First-principles data

Compound & Space group & System & Functional & Remark & Result & experiment \\
\hline
FeNi & Pm$\bar{3}$m & - & PBEsol & - & near-Fermi-level density of states (DOS, window half-width ≈ 0.2 eV) 1.590 states/eV per atom; mean Fermi speed 2.612 10⁵ m/s; spin polarization around the Fermi energy -78.43 %; largest local magnetic moment (spin contribution) 2.735 μ_B; Drude plasma energy ħω_p averaged over directions 6.789 eV; orientation-averaged ρλ product 4.779 10⁻¹⁶ Ω m² & Fe0.5Ni0.5 (alloy, Fm-3m): ordered moment 2.54 μB (single crystal, for Fe, 300 K, disordered, neutron scattering) \\
SnMgO2 & - & sheet, +3% uniaxial strain along a shortest lattice vector & PBE+D3 & doubtful & E$_{vac}$ − E$_{CBM}$ 0.8 eV & - \\
GeBi2Te4 & - & sheet, +3% biaxial strain in its plane & PBE & - & E$_{vac}$ − E$_{CBM}$ 4.6 eV & - \\
cubic BaTiO3 & Pm-3m & - & PBEsol & - & max. Γ phonon freq. (computed cell) 737.6 cm⁻¹ & - \\
AsI$_{3}$ & R$\bar{3}$ & +1.6% uniaxial strain along [1-100] & HSE06@PBE & - & calculated E$_{g}$ (direct) 2.887 eV & - \\
Ge4SSe3 & Pm & +0.5% uniaxial strain along [010] & rev-vdW-DF2 & - & elastic strain energy 0.080 meV/atom; uniaxial stress (+ tensile, − compressive) 0.270 GPa & - \\
HfZr$_{2}$Sr$_{3}$O$_{9}$ & P4/mmm & - & mBJ & doubtful & orientationally averaged effective hole mass (harmonic average) 1.536 m_0 & - \\
MoSe$_{2}$ & - & two-dimensional structure & HSEsol & - & E$_{vac}$ − E$_{CBM}$ 3.9 eV & - \\
W$_{2}$ScCuO$_{8}$ & P2 & - & LDA & doubtful & m$_{e}$* 1.52 m_0 & - \\
Zr$_{8}$O$_{13}$ & R$\bar{3}$ & - & PBE & - & heat of formation -3.1 eV/atom & - \\
ilmenite-type NbLiO$_{3}$ & - & - & PBE & - & calculated E$_{g}$ (direct) 3.962 eV & NbLiO3 (R3c): smallest direct gap 3.8 eV (single crystal, optical absorption) \\
CsCl-type PdLi & - & - & PBE & doubtful & mean Fermi speed 7.510 10⁵ m/s & - \\
SnGe$_{2}$SiO$_{8}$ & Pm & - & PBEsol & - & orientationally averaged effective hole mass (harmonic average) 1.345 m_0 & - \\
Al$_{8}$Cu$_{3}$Co$_{3}$Rh$_{2}$ & Pmm2 & +3.38% shear strain between [100] and [010] & PET-OMat-S (machine-learned potential) & - & elastic strain energy 4.857 meV/atom; shear stress 3.606 GPa & - \\
Hg$_{2}$AgAu & Pmm2 & -2.25% biaxial strain in the (001) plane & PBE & doubtful: it includes the strain energy of another functional's geometry & elastic strain energy 14.36 meV/atom & - \\
As$_{2}$InB$_{3}$N$_{6}$ & P3m1 & at 8 GPa & r²SCAN & - & near-Fermi-level density of states (DOS, window half-width ≈ 0.4 eV) 0.240 states/eV per atom & - \\
GeSiCSn & R3m & - & rev-vdW-DF2 & - & mean atomic volume 18 Å³ per atom & - \\
Mo$_{2}$VCsO$_{8}$ & P$\bar{3}$m1 & - & r²SCAN & - & largest local magnetic moment (spin contribution) 1.591 μ_B & - \\
Cu$_{4}$PtCo$_{2}$ & R3m & - & PBEsol & - & net magnetization 0.5 μB/atom & - \\
Sn$_{2}$Cs$_{2}$Br$_{3}$I$_{3}$ & Pmmm & -0.75% biaxial strain in the (001) plane & HSE06@PBE & - & calculated energy band gap 0.8 eV & unstrained Sn2Cs2Br3I3 (alloy, Pm-3m): band gap 1.56 eV (diffuse reflectance) \\
In2GaAlAs4 & Pm & - & revTPSS & doubtful: it includes the strain energy of another functional's geometry & heat of formation -0.3 eV/atom & - \\
Al$_{2}$InP$_{3}$ & P3m1 & at 8 GPa & PBE & - & mean atomic volume 21 Å³ per atom & - \\
Cu4SnSiO8 & P2/m & -1.5% biaxial strain in the (001) plane & PET-OMat-S (machine-learned potential) & - & mean atomic volume 10 Å³ per atom & - \\
body-centered cubic Na & - & - & PBEsol+SOC & - & near-Fermi-level density of states (DOS, window half-width ≈ 0.2 eV) 0.448 states/eV per atom; mean Fermi speed 10.92 10⁵ m/s & - \\
KLaTi2O6 & P4/mmm & -3% uniaxial strain along [100] & LDA & - & c 7.825 Å; crystallographic density D$_{x}$ 5.427 g/cm³; avg. NN distance r$_{NN}$ 2.062 Å; minimum first-shell distance around K 2.690 Å; largest K–ligand distance in the first coordination shell 2.873 Å; ⟨ε$_{⊥}$⟩ 0.758 % & - \\
RuO$_{2}$ & P4$_{2}$/mnm & - & PBEsol & - & heat of formation -1.2 eV/atom & formation enthalpy -305.1 kJ/mol, or -1.054 eV/atom (298 K, Kubaschewski thermochemical tables) \\
Ge$_{5}$Si$_{9}$ & R3m & +1% biaxial strain in the (10-10) plane, other dimensions held & PBEsol & - & avg. NN distance r$_{NN}$ 2.387 Å; minimum first-shell distance around Ge 2.399 Å; largest Ge–ligand distance in the first coordination shell 2.471 Å & - \\
MgFePd & Imma & - & PBE & - & mean atomic volume 16 Å³ per atom & - \\
NiCo$_{7}$Fe$_{8}$ & P4/mmm & +2% biaxial strain in the (001) plane, other dimensions held & PBE & - & net magnetization 2.2 μB/atom & - \\
PbAs$_{2}$CSe$_{5}$ & P3m1 & - & rev-vdW-DF2 & - & mean atomic volume 22 Å³ per atom & - \\
CuScS$_{2}$ & P3m1 & at 6 GPa & r2SCANh & - & calculated E$_{g}$ (direct) 2.477 eV & CuScS2 (P3m1) at ambient pressure: smallest direct gap 2.3 eV (optical absorption) \\
tetragonal TiPbO$_{3}$ & - & -1% biaxial strain in the (110) plane & PBEsol & - & mean atomic volume 13 Å³ per atom & unstrained TiPbO3 (P4mm): volume 12.66 Å³/atom (90 K, diffraction) \\